Calculations on monoclinic Sb2Se (space group No. 12) with r2SCAN+rVV10 yield a volume of 28.6 Å³/atom.
Calculations on HfZrNiAs (space group P21/m) with r²SCAN yield a resistivity times mean free path along worst axis of 51.8 ×10⁻¹⁶ Ω m².
With r²SCAN, we obtain for cubic Pd6FeSc (space group No. 225) a states at the Fermi level of 0.49 per eV per atom.
With r2SCAN+rVV10, we obtain for Tl3AmS3 (space group P21/m) a mean Bader charge (Tl) of 0.52 e, a mean Bader charge (Am) of 1.71 e and a mean Bader charge (S) of -1.09 e.
Calculations on cubic struvite analogue CsMgAsO4·6H2O with r²SCAN yield a volume of 10.5 Å³/atom. Experimentally, it has a volume of 10.49 Å³/atom (293 K, diffraction).
Calculations on orthorhombic TiSm2O5 with r²SCAN yield a mean Bader charge (Sm) of 2.22 e, a mean Bader charge (Ti) of 2.27 e and a mean Bader charge (O) of -1.34 e.
Calculations on LaY2SnN (space group P4/mmm) with r²SCAN yield a states at the Fermi level per eV per atom of its element (La 5d) of 0.78, a states at the Fermi level per eV per atom of its element (La 4f) of 0.12, a states at the Fermi level per eV per atom of its element (Y 4d) of 0.93, a states at the Fermi level per eV per atom of its element (Sn 5s) of 0.025, a states at the Fermi level per eV per atom of its element (Sn 5p) of 0.19 and a states at the Fermi level per eV per atom of its element (N 2p) of 0.078.
With r²SCAN, we obtain for Sr2MgZn4Ge3 (space group P-4m2) a shear modulus of 41.5 GPa, a Young's modulus of 101 GPa, a Poisson ratio of 0.22, a density of 5.48 g/cm³, a hydrostatic bulk modulus of 59.5 GPa and a universal anisotropy index of 0.01.
With r²SCAN, we obtain for orthorhombic Ga3Mn2Ti (space group No. 65) a nearest neighbours (Mn–Ga) of 2.68 Å and a nearest neighbours (Ti–Ga) of 2.72 Å.
With r²SCAN, we obtain for tetragonal Au4Sr2Ge3Si (space group No. 115) an elastic constant (C11) of 117 GPa, an elastic constant (C12) of 51.1 GPa, an elastic constant (C13) of 71.3 GPa, an elastic constant (C33) of 128 GPa, an elastic constant (C44) of 25.1 GPa and an elastic constant (C66) of 23.1 GPa.
Calculations on the Mössbauer hyperfine parameters of 99Ru in monoclinic RuSr2SbO6 (space group No. 14) with r²SCAN yield an isomer shift against Ru metal (Ru) of -0.69 mm/s, a quadrupole coupling (Ru) of -1.31 mm/s, a field gradient Vzz (Ru) of -16.9 ×10²¹ V/m² and a field gradient's asymmetry (Ru) of 0.40.
With r²SCAN, we obtain for Sc4ZrCu (space group P4/mmm) an absorption of a small sphere in water (400 to 700 nm) of 24 μm²/μm³ and an absorption of a small sphere in water (700 to 1350 nm) of 5.9 μm²/μm³.
Calculations on orthorhombic Ti3O3N2 (space group No. 63) with r2SCAN shifted to the HSE06 gap yield an onset of direct absorption at 1 per μm of 2.88 eV, a computed onset above band gap of 0.14 eV, an onset of direct absorption at 10 per μm of 3.32 eV, a direct absorption at 589 nm of 0.00 per μm and an efficiency of an ideal solar cell 0.5 μm thick by direct absorption of 5.6 %.
With r2SCAN+rVV10, we obtain for rhombohedral Nb6AcKCl18 (space group No. 146) a mean Bader basin volume (K) of 22.6 Å³, a mean Bader basin volume (Ac) of 24.5 Å³, a mean Bader basin volume (Nb) of 13.7 Å³ and a mean Bader basin volume (Cl) of 28.1 Å³.
Calculations on FrGa(SO4)2 (space group P-3) with r²SCAN yield a mean Bader charge (Fr) of 0.95 e, a mean Bader charge (Ga) of 2.16 e, a mean Bader charge (S) of 4.11 e and a mean Bader charge (O) of -1.42 e.
Calculations on tetragonal LiFrS (space group No. 129) with r2SCAN+rVV10 yield an electron density of states mass of 0.45 m_e, an effective density of conduction states at 300 K of 7.5e+18 per cm³, a distance to the next conduction band of 0.01 eV, a hole mass of 1.7 m_e, a hole density of states mass of 8.6 m_e and an effective density of valence states at 300 K of 6.3e+20 per cm³.
With HSE, we obtain for CsCe2CuS4 (space group Cmcm) a computed least direct gap of 1.96 eV.
Calculations on monoclinic RhPt3Te8 (space group No. 12) with r2SCAN+rVV10 yield a formation energy of -0.45 eV/atom.
With r²SCAN, we obtain for orthorhombic GaAg3Sr4 (space group No. 25) a field gradient Vzz (Ga) of 4.58 ×10²¹ V/m², a field gradient's asymmetry (Ga) of 0.81, a quadrupole coupling size (Ga) of 19.0 MHz and a highest NQR line (Ga) of 10.5 MHz.
Calculations on the Mössbauer hyperfine parameters of 121Sb in hexagonal NiTi3Zr3Sb2 (space group No. 189) with r²SCAN yield an isomer shift against InSb (Sb) of 2.25 mm/s, a quadrupole coupling (Sb) of 0.49 mm/s, a field gradient Vzz (Sb) of -1.11 ×10²¹ V/m² and a field gradient's asymmetry (Sb) of 0.29.
With r2SCAN+U, we obtain for tetragonal MnRb2SbF6 (space group No. 139) a formation energy of -2.60 eV/atom.
Calculations on C8H12N2O5 (space group P-1) with r2SCAN+rVV10 yield a volume of 8.6 Å³/atom.
Calculations on orthorhombic Ga3Ir2Sc (space group No. 63) with r²SCAN yield a nearest neighbours (Ir–Ga) of 2.50 Å and a nearest neighbours (Sc–Ir) of 2.88 Å.
Calculations on La2Mg4RhCu (space group Amm2) with r²SCAN yield a shear modulus of 24.1 GPa, a Young's modulus of 62.5 GPa, a Poisson ratio of 0.30, a density of 4.84 g/cm³, a hydrostatic bulk modulus of 51.1 GPa and a universal anisotropy index of 1.9.